{"compound": "manganese iron vanadium oxide MnFeVO5", "space_group": "Cmc2_1, No. 36", "method": "r2SCAN+U", "bulk modulus [GPa]": 97}
{"compound": "B6P", "space_group": "Cmce, No. 64", "method": "r²SCAN", "bulk modulus [GPa]": 192, "lab value": "B6P (rhombohedral, alpha-boron related, R-3m): bulk modulus = 192 GPa (powder, 300 K, synchrotron X-ray diffraction in diamond anvil cell)"}